First-principles data

Task: estimate the r²SCAN+U result for Na₇Mn₂Cl₈F₃ [R3̄m].
Answer: maximum local moment m_max 4.06 Bohr magnetons, saturation magnetization 0.00 T and E(lowest non-FM order) − E(FM) -13.7 meV per magnetic atom

Q: What does DFT-r2SCAN give for ZnCrSe2 [P3m1]?
A: The maximum local moment m_max is 3.59 Bohr magnetons, the saturation magnetization is 0.54 T, the magnitude of the spin polarization at the Fermi level is 100 % and the E(lowest non-FM order) − E(FM) is 21 meV per magnetic atom.

Task: estimate the r²SCAN+U result for NaFeO₃ [Pm3̄m].
Answer: maximum local moment m_max 3.11 Bohr magnetons, saturation magnetization 0.98 T, magnitude of the spin polarization at the Fermi level 50 % and E(lowest non-FM order) − E(FM) 178 meV per magnetic atom

Task: estimate the DFT-r2SCAN result for CoAlCrS₄ [Imma].
Answer: maximum local moment m_max 2.68 Bohr magnetons, saturation magnetization 0.00 T and E(lowest non-FM order) − E(FM) -53 meV per magnetic atom

Q: What does r²SCAN+U give for NaRuWO₆ [P2₁]?
A: The maximum local moment m_max is 1.13 Bohr magnetons, the saturation magnetization is 0.00 T and the E(lowest non-FM order) − E(FM) is -165.6 meV per magnetic atom.

Q: What does DFT-r2SCAN give for V₂Ni₂₁B₆ [Fm3̄m] (remark: the magnetic order is undecided)?
A: The maximum local moment m_max is 0.63 Bohr magnetons, the saturation magnetization is 0.03 T and the magnitude of the spin polarization at the Fermi level is 14 %.

Task: estimate the r²SCAN+U result for CsCo(SeO4)2 [P-3] (remark: the magnetic order is undecided).
Answer: maximum local moment m_max 3.07 Bohr magnetons, saturation magnetization 0.24 T and E(lowest non-FM order) − E(FM) 0.0 meV per magnetic atom

Task: estimate the DFT-r2SCAN result for ZnCoS₂ [P3m1].
Answer: maximum local moment m_max 2.29 Bohr magnetons, saturation magnetization 0.00 T and E(lowest non-FM order) − E(FM) -118 meV per magnetic atom

Task: estimate the r²SCAN+U result for LiCo₃O₅ [P1̄].
Answer: maximum local moment m_max 2.60 Bohr magnetons, saturation magnetization 0.00 T and E(lowest non-FM order) − E(FM) -2 meV per magnetic atom

Q: What does DFT-PBE give for trimanganese dinitride [I4/mmm]?
A: The maximum local moment m_max is 2.64 Bohr magnetons, the saturation magnetization is 0.00 T, the magnitude of the spin polarization at the Fermi level is 0.0 % and the E(lowest non-FM order) − E(FM) is -174 meV per magnetic atom.
As measured, Mn3N2 (I4/mmm) has an ordered moment of 3.4 μB (for Mn, 11 K, neutron powder diffraction).

Q: What does DFT-r2SCAN give for Mg₄Zr₅Zn [P4/mmm]?
A: The maximum local moment m_max is 0.16 Bohr magnetons, the saturation magnetization is 0.03 T, the magnitude of the spin polarization at the Fermi level is 0.0 % and the E(lowest non-FM order) − E(FM) is 0.0 meV per magnetic atom.

Task: estimate the r²SCAN+U result for LiNiO2 [I41/amd] (remark: the magnetic order is undecided).
Answer: maximum local moment m_max 0.95 Bohr magnetons, saturation magnetization 0.00 T, magnitude of the spin polarization at the Fermi level 0.0 % and E(lowest non-FM order) − E(FM) -4 meV per magnetic atom